DFT results

formula; symmetry; system; method; remark; result; lab value
LiPbV2F9; C2/c; -; r2SCAN; -; maximum local spin moment 1.860 μ_B; -
La2TiFeO6; P4/mmm; -; revTPSS; doubtful; maximum local spin moment 0.198 μ_B; -
GeMn3CoO7; P63; -; PBE+U; -; maximum local spin moment 4.480 μ_B; -
VNiP2S6; C2; -; r2SCAN+rVV10; -; maximum local spin moment 2.301 μ_B; -
VFe2P2; Pbcm; -; PBE; -; maximum local spin moment 0.880 μ_B; -
Sr2CoAlO5; Ima2; -; PBE+U; -; maximum local spin moment 2.940 μ_B; -
Sr5Fe2IrO10; I4/mmm; -; r2SCAN; -; maximum local spin moment 3.790 μ_B; -
YFeO3; Pm-3m; -; HSE03; -; maximum local spin moment 3.965 μ_B; -
KMnBO3; P63/mmc; -; PBE+U; -; maximum local spin moment 4.630 μ_B; -
vanadium dioxide (VO2); Pnma; -; PBEsol; -; "maximum local spin moment 1.023 μ_B; ΔE relative to C2/m 38.66 meV/atom"; -
LiCu2CrF7; C2/c; -; r2SCAN; -; maximum local spin moment 2.890 μ_B; -
Ba2FeTaO6; Fm-3m; -; PBE; -; maximum local spin moment 3.998 μ_B; -
TlCrMo2O8; P-3m1; -; r2SCAN; -; maximum local spin moment 2.800 μ_B; -
TaFe2Al; Fm-3m; on the lattice of CrFe2Al; WC; -; maximum local spin moment 0.000 μ_B; -
SrCr9P5; P63/mmc; -; PBE; -; maximum local spin moment 0.570 μ_B; -
Co2RhNiP2; P-62m; -; PBE; -; maximum local spin moment 0.452 μ_B; -
Ca2TiMnO6; P4/mmm; at 12 GPa; revPBE; not the ground state; maximum local spin moment 2.216 μ_B; -
TaMo3S5Se3; P3m1; -; HSE06; doubtful; maximum local spin moment 0.026 μ_B; -
TiBiAl2O6; R3; -; PBE; -; maximum local spin moment 0.667 μ_B; -
Ca3FeN3; P63/m; -; PBE; -; maximum local spin moment 1.586 μ_B; -
brannerite-type manganese metavanadate; C2/m; -; PBEsol; -; maximum local spin moment 4.136 μ_B; -
GdTiO3Cl; C2/m; -; PBE+U; -; maximum local spin moment 6.840 μ_B; -
erbium arsenide (ErAs); F-43m; -; PBE; -; "maximum local spin moment 2.702 μ_B; energy relative to the rock-salt phase 451.1 meV/atom"; -
ordered MnTe0.75Se0.25; R-3m; uniaxial strain ∥ [0001]: +1.5%; PBE; -; maximum local spin moment 4.109 μ_B; -
manganese chloride (MnCl2); C2/m; -; r2SCAN+rVV10; -; maximum local spin moment 4.437 μ_B; -
cupric fluoride (CuF2); Pbca; uniaxial strain ∥ [100]: +0.5%; r2SCAN+rVV10; -; "maximum local spin moment 0.743 μ_B; strain energy per atom 0.072 meV/atom; uniaxial stress (tension positive) 0.427 GPa"; CuF2 (P21/c): ordered moment = 0.75 μB (for Cu, at 1.9 K, by neutron diffraction, on a powder)
LiMn5O7F; R3m; -; PBE+U; -; maximum local spin moment 4.530 μ_B; -
InVSe4; P21/c; ferromagnetic; HSE06; -; maximum local spin moment 2.260 μ_B; -
MnTe; P63/mmc; at 2 GPa; HSE06; -; maximum local spin moment 4.224 μ_B; MnTe (P63/mmc): ordered moment = 4.62 μB (for Mn, at 2 K, by neutron diffraction, on a single crystal)
CdMnO2; C2/m; -; PBE+U; -; maximum local spin moment 4.238 μ_B; -
Na3Cr3GeO8; P2/m; -; PBEsol; -; maximum local spin moment 2.725 μ_B; -
ordered Zn0.5Cd0.5CuF4; Cccm; -; r2SCAN; -; maximum local spin moment 0.769 μ_B; -